First-principles data

Compound	Symmetry	System	Functional	Remark	Result	experimental value
Bi1 Cd1 I1 O2	P21/m, #11	-	r2SCAN+rVV10	-	enthalpy of formation -1.19 eV per atom	-
Ba1 Cu1 O2	Pnma, #62	-	r2SCAN meta-GGA	-	cell volume per atom 16.1 A^3/atom	-
Sr2MgIrO6	I4/m	-	r2SCAN+rVV10	-	crystallographic density D_x 6.69 g/cm3; energy above the convex hull of competing phases -76 meV atom⁻¹; cohesive energy per atom 5.42 eV per atom	-
CsFeGeO4	P63	-	r2SCAN+U	-	total magnetic moment per atom 0.00 μB/atom	-
N2 Na1 O2 Sc3	R-3m, #166	-	r2SCAN meta-GGA	-	crystallographic density D_x 3.92 g/cm3; cohesive energy per atom 6.20 eV per atom	-
Cl1 Hf1 N1	P3m1, #156	-	HSE06 hybrid DFT	-	theoretical bandgap energy 4.73 eV	Cl1 Hf1 N1 (β, R-3m): band gap = 3.5 eV (indirect, approximate)
Cu1 F6 K2 Mo1	Fm-3m, #225	-	r2SCAN meta-GGA	-	theoretical minimum direct band gap 1.72 eV	-
Ba3 Ge8 Pd8	C2, #5	without spin polarization	r2SCAN meta-GGA	-	cell volume per atom 19.7 A^3/atom	-
Ca1 I2 O1 Sr1	C2/m, #12	-	r2SCAN+rVV10	-	enthalpy of formation -2.40 eV per atom	-
NaBiW2O8	I-4	-	r2SCAN+rVV10	-	enthalpy of formation -2.20 eV per atom	-
orthorhombic CsSnBr3	Pnma, #62	-	r2SCAN+rVV10	-	cell volume per atom 37.7 A^3/atom	-
Ta2VCAs	Cmcm	-	DFT (PBE)	-	cell volume per atom 14.0 A^3/atom	-
C4 Cr1 Mo1 Sc1 V1	P3m1, #156	without spin polarization	r2SCAN meta-GGA	-	modulus of rigidity 152 GPa; Young's modulus E 388 GPa	-
Cu2 Nd2 O5	Pbam, #55	-	r2SCAN meta-GGA	4f levels left out	theoretical minimum direct band gap 1.11 eV	-
Mo1 O3	P21/m, #11	-	r2SCAN+rVV10	-	cell volume per atom 13.6 A^3/atom	Mo1 O3 (Pnma): volume = 12.69 Å³/atom (diffraction)
Heusler compound Ru2CrSi	-	-	DFT-LDA	-	crystallographic density D_x 9.56 g/cm3	-